Simulation summary

ordered Cd₀.₇₅Hg₀.₂₅Se (space group #156); GGA-PBEsol (remark: without LO-TO splitting); maximum zone-center phonon frequency (no LO-TO splitting): 191 1/cm
Ti₂N₂O (space group #36); SevenNet-0+D3(BJ) (machine-learned potential); lowest Γ-point phonon frequency excluding acoustic modes (imaginary reported as negative): 128.1 1/cm
θ-aluminum oxide (space group #12); GGA-PBE; average volume per atom: 9.7 Å³ per atom [measured: volume = 9.37 Å³/atom (diffraction)]
In3GaAs2Sb2 (space group Cm), +2.4% biaxial strain in the (010) plane, other dimensions held; r²SCAN; strain energy: 12.88 meV/atom; average in-plane stress (σ_xx + σ_yy)/2 (tensile > 0): 2.723 GPa
tetragonal Nb₄N₃; SevenNet-0 (machine-learned potential); average volume per atom: 12.2 Å³ per atom
Pb₃CdSe₄ (lead cadmium selenide) (space group #12), +3% biaxial strain in the (100) plane; GGA-PBEsol; hole effective mass m_h* harmonically averaged over directions: 0.244 m0; strain energy: 9.895 meV/atom; average in-plane stress (σ_xx + σ_yy)/2 (tensile > 0): 1.963 GPa
ZnGePAs (space group P3m1); GGA-PBEsol; near-Fermi-level density of states (DOS, window half-width ≈ 0.2 eV): 0.111 states/eV per atom; Hill-averaged shear modulus G_H: 34.53 GPa; isotropic Young's modulus in the Voigt–Reuss–Hill (VRH) scheme: 88.88 GPa; elastic stiffness coefficient c11: 126.9 GPa; elastic stiffness coefficient c12: 60.08 GPa; elastic stiffness coefficient c13: 26.85 GPa
GeSiCSn (space group #156), +3.6% uniaxial strain along [0001], other dimensions held; GGA-PBEsol; near-Fermi-level density of states (DOS, window half-width ≈ 0.2 eV): 0.111 states/eV per atom; strain energy: 16.41 meV/atom; applied uniaxial stress (σ > 0 for tension): 7.591 GPa
Ta₂NbSi₆ (tantalum niobium silicide) (space group #21); r²SCAN; calculated band gap E_g: 0.00 eV
Ru3IrO8 (space group Cmmm), +2% biaxial strain in the (010) plane; LAK; average volume per atom: 11.2 Å³ per atom
hcp silver (space group #194); GGA-PBE; average volume per atom: 17.9 Å³ per atom [measured: volume = 17.81 Å³/atom (diffraction)]
NbMoTe3 (space group P21/m); PET-MAD-S 1.6 (machine-learned potential); lowest Γ-point phonon frequency excluding acoustic modes (imaginary reported as negative): 65.16 1/cm
Zn4S3Se (space group P3m1), +1.5% biaxial strain in the (0001) plane, other dimensions held; HSE06@PBE; calculated band gap E_g: 2.65 eV
LiTiV2O6 (space group Cm), -2.4% biaxial strain in the (100) plane; GGA-PBEsol; average volume per atom: 10.0 Å³ per atom
IrRuGeSi (space group #31); GGA-PBEsol; D_calc: 11.61 g/cm³; mean nearest-neighbor separation: 2.454 Å; a-axis length: 3.006 Å; lattice parameter b: 5.815 Å; c-axis length: 6.447 Å; mean bond length between the Ru site and its 10 nearest neighbours: 2.678 Å
SnSeO₅ (space group #62); r²SCAN; conduction-band effective mass: 0.31 m0
SbB₅N₆ (space group #8); LDA (remark: doubtful: it includes the strain energy of another functional's geometry); formation energy per atom: -1.27 eV/atom
cubic LaAlO3 (space group Pm-3m); r²SCAN; compression modulus: 213 GPa [measured: LaAlO3 (rhombohedral perovskite, R-3c): bulk modulus = 177 GPa (XRD)]
PdPt₃SiGe₃ (space group #6), +1.6% biaxial strain in the (010) plane; r²SCAN; near-Fermi-level density of states (DOS, window half-width ≈ 0.2 eV): 0.240 states/eV per atom
ordered GeS₀.₅Se₀.₂₅Te₀.₂₅ (space group #6), +1% biaxial strain in the (001) plane; HSE06@PBE; calculated band gap E_g: 0.62 eV
Fe₂Pt₃ intermetallic (space group #166), -0.5% biaxial strain in the (0001) plane; optB88-vdW; near-Fermi-level density of states (DOS, window half-width ≈ 0.2 eV): 1.056 states/eV per atom; spin polarization near the Fermi level: -8.27 %; largest local magnetic moment (spin contribution): 2.636 μB
hafnium disulfide, 2D sheet, on the lattice of HfSe2; GGA-PBE; mean nearest-neighbor separation: 2.584 Å; thickness between the outermost atoms: 2.784 Å; mean bond length between the S site and its 3 nearest neighbours: 2.584 Å
MoRu₁₁ intermetallic (space group #155); rVV10; near-Fermi-level density of states (DOS, window half-width ≈ 0.4 eV): 0.908 states/eV per atom
Cu₂ScGaO₄ (copper scandium gallium oxide) (space group #164); r²SCAN; lowest Γ-point phonon frequency excluding acoustic modes (imaginary reported as negative): 52.46 1/cm
NaAgCl₂ (sodium silver chloride) (space group #156); r²SCAN; conduction-band effective mass: 0.43 m0
Ag3AuCl4 (space group P-43m); optB88-vdW (remark: without LO-TO splitting); maximum zone-center phonon frequency (no LO-TO splitting): 205 1/cm
ordered In₀.₅Ga₀.₅As₀.₅Sb₀.₅ (space group #25), -1.5% biaxial strain in the (001) plane; PET-OMAD-S (machine-learned potential) (remark: without LO-TO splitting); maximum zone-center phonon frequency (no LO-TO splitting): 224 1/cm
TiHfPTe2, sheet; rev-vdW-DF2; electron work function: 4.52 eV
cubic silver(I) oxide, -0.5% biaxial strain in the (001) plane; GGA-PBEsol; average volume per atom: 17.3 Å³ per atom [measured: unstrained Ag2O (Pn-3m): volume = 17.50 Å³/atom (diffraction)]
Mg₁₁La₅Co₆ intermetallic (space group #65); GGA-PBE; magnetic moment: 0.06 μB per atom
CdSnO₂ (cadmium tin oxide) (space group #99); rev-vdW-DF2 (remark: without LO-TO splitting); maximum zone-center phonon frequency (no LO-TO splitting): 468 1/cm
TiMoRu2 (space group P4/mmm), +3% uniaxial strain along [001]; GGA-PBE; average volume per atom: 14.8 Å³ per atom